We ran r2SCAN on a (10-10) slab of Ga3PdPt2Mg3 [P-62m] (6.0 Å film) (remark: doubtful) and found that its electron work function is 3.9 eV.

We ran PBEsol on a (10-11) slab of SnNi [P6/mmm] (5.2 Å film) and found that its surface energy σ is 1.1 J/m2.

We ran vdW-DF on a sheet of WSeTe [C2/m] (1 layer) and found that its calculated band-gap energy is 0.0 eV.

When chalcopyrite CuInS2 [I-42d] is calculated with r2SCAN+D3(BJ), the volume per atom is 21 Å3/atom. When it is measured, the volume is 21.22 Å³/atom (diffraction).